According to r2SCAN+rVV10, the (11-20) surface of PbCdTe2 (space group R-3m) (4.5 Å film) has a theoretical band gap of 1.3 eV.
When SrSi2 (P4332) is measured, the band gap is 0.04 eV (polycrystal, electrical transport). At the vdW-DF-cx level, SrSi2 (space group I4_1/amd, no. 141) shows a theoretical band gap of 0.0 eV.
As measured, bulk SiC (β, sphalerite, F-43m) has a band gap of 2.3 eV (298 K). At the HSE06@PBE level, the (110) surface of 3C-SiC (space group F-43m) (10.8 Å film, hydrogen-capped) shows a theoretical band gap of 2.8 eV.
According to GLLB-SC, InAl2P2As (space group Imm2, no. 44) has a theoretical band gap of 2.2 eV.